DFT results

| Formula | Symmetry | System | expt. | Theory | Remark | Valence band maximum below the vacuum level [eV] |
|---|---|---|---|---|---|---|
| M'-YTaO4 | P2/c | (010) surface, 16.3 Å film | - | HSE06@PBE | - | 8.8 |
| AgCl (silver chloride) | - | (001)-oriented slab, thickness ~11 Å, Li replacing the outermost Ag atoms | - | LDA | - | 5.6 |
| AlNbO4 (aluminum niobate) | P21 | (100) slab, film thickness 14.6 Å | - | HSE06 | - | 8.6 |
| 2H-tungsten disulfide | - | atomically thin sheet, 4 ML | WS2 (R3m): ionisation energy 5.74 eV (film, 1 layer) | LDA | - | 5.2 |
| HgZnSeTe | R3m | (11-20) surface, 6.6 Å film | - | PBE+D4 | - | 5.2 |
| Bi2Sb2Se3Te3 | Cm | sheet, 1 layer | - | vdW-DF-C09 | doubtful | 5.8 |
| SiS2 | - | (110) film, about 10 Å thick, with Se for the outermost S | - | PBE | - | 6.3 |
| Bi2Te3 (bismuth telluride) | - | atomically thin sheet | - | PBE | - | 5.4 |